Benchmark for USbSe (P4/nmm)

Lattice constant a: calculated: PBEsol 4.098 Å | experiment: 4.173 Å (ZrSiS type)
Net moment: calculated: LDA+SOC 0.576 μB/atom; HSE06 0.941 μB/atom; LDA (VWN) 0.836 μB/atom; rVV10 0.911 μB/atom; r2SCAN+rVV10 0.933 μB/atom; LDA 0.841 μB/atom; r2SCAN 0.932 μB/atom; PBEsol+SOC 0.682 μB/atom; BEEF-vdW 0.899 μB/atom; HSEsol 0.972 μB/atom; TASK 0.937 μB/atom; PBEsol 0.864 μB/atom; rVV10+SOC 0.745 μB/atom; PBE 0.917 μB/atom | experiment: 0.56 μB (saturation moment per atom, 5 K, spontaneous moment from easy-axis magnetisation)
Volume: calculated: SevenNet-0 (machine-learned potential) 25.08 Å³/atom; PBEsol 23.62 Å³/atom; rVV10 26.52 Å³/atom; r2SCAN+rVV10 25.89 Å³/atom; PET-OMat-S (machine-learned potential) 25.06 Å³/atom; HSE06 26.38 Å³/atom; PBE 25.21 Å³/atom; MACE-MPA-0 (machine-learned potential) 24.94 Å³/atom; r2SCAN 26.36 Å³/atom | experiment: 25.20 Å³/atom (diffraction)
Lattice constant c: calculated: PBEsol 8.439 Å | experiment: 8.681 Å (ZrSiS type)